First-principles data

formula & symmetry & case & theory & calculated band gap [eV] & experiment \\
\hline
ordered Hg$_{0.5}$Zn$_{0.5}$S & P6$_3$mc & under +2.25% shear between [1-100] and [0001] & HSE06@PBE & 1.40 & - \\
AgGeLiS$_3$ & P2$_1$ & (001) in-plane biaxial strain of +2% & HSE03 & 2.20 & - \\
AuCuSn8 & C222 & +4.5% shear strain between [100] and [001] & SCAN & 0.00 & - \\
Al$_2$LuO$_6$Y & I-42m & - & PBE0 & 6.22 & - \\
Ag$_3$Br$_2$I & P-6m2 & - & HSE06@PBE & 1.39 & - \\
S$_5$SeTi$_3$ & - & two-dimensional crystal, using the Hf$_3$S$_5$Se cell parameters & PBEsol & 0.37 & - \\
ordered Hf$_{0.5}$Zr$_{0.5}$S$_2$ & P-3m1 & (0001) in-plane biaxial strain of +4.5% & GW (G0W0 from PBE) & 1.78 & - \\
PtNiSi2 & Pm & +3% shear strain between [100] and [010] & PBEsol & 0.00 & - \\
cubic O$_3$SrV & - & (111)-layered antiferromagnetic order & HSE06 & 0.00 & - \\
caesium silver antimony iodide (Cs$_2$AgSbI$_6$) & Fm-3m & - & PBE0@PBE & 1.60 & - \\
S$_4$SiSn$_2$ & P2$_1$/c & +4.5% strain applied along the [010] axis & HSE06@PBE & 2.58 & unstrained S4SiSn2 (monoclinic, P21/c): band gap 2.0 eV \\
AgCuO & Cmme & - & HSEsol & 1.46 & - \\
lithium metaniobate (LiNbO$_3$) & C2/m & +1.6% strain applied along the [100] axis & HSE06@PBE & 5.66 & unstrained LiNbO3 (R3c): optical gap 3.85 eV (single crystal, congruent composition, absorption edge at 322 nm) \\
rock-salt indium monoarsenide & Fm-3m & +1.6% strain applied along the [110] axis & PBEsol & 0.00 & unstrained InAs (F-43m): band gap 0.36 eV \\
SrZrNi4P4 & C2/m & at 3 GPa & revPBE & 0.00 & - \\
ordered Ga$_{0.125}$Al$_{0.875}$N & P3m1 & (0001) in-plane biaxial strain of -1.5% & HSE06@PBE & 4.75 & - \\
ordered Sn$_{0.375}$Si$_{0.625}$ & Amm2 & - & PBE & 0.00 & - \\
MgO$_2$Sn & P4mm & - & PBEsol+D3 & 1.22 & - \\
ordered In$_{0.5}$Ga$_{0.5}$N & Cm & -4.5% strain applied along the [001] axis & PBE & 0.54 & In0.5Ga0.5N (alloy, wurtzite, P63mc): band gap 1.75 eV (film, 295 K, optical absorption) \\
ordered PbSi$_{1.5}$Ge$_{0.5}$C$_2$ & P3m1 & (0001) in-plane biaxial strain of +1.5%, no out-of-plane cell relaxation & rev-vdW-DF2 & 0.00 & - \\
indium orthotantalate (InTaO$_4$) & Cmc2$_1$ & using the TlTaO$_4$ cell parameters & HSE06@PBE & 2.93 & - \\
baddeleyite-type hafnium(IV) oxide & - & (001) in-plane biaxial strain of -1.5% & PBEsol & 4.09 & unstrained HfO2 (monoclinic, P21/c): band gap 5.8 eV \\
LuO$_7$ScSi$_2$ & C2 & (001) in-plane biaxial strain of +3%, no out-of-plane cell relaxation & vdW-DF-cx & 4.38 & - \\
CuNa$_3$O$_3$ & P4$_2$/mnm & (110) in-plane biaxial strain of +1.5% & B3LYP & 3.00 & - \\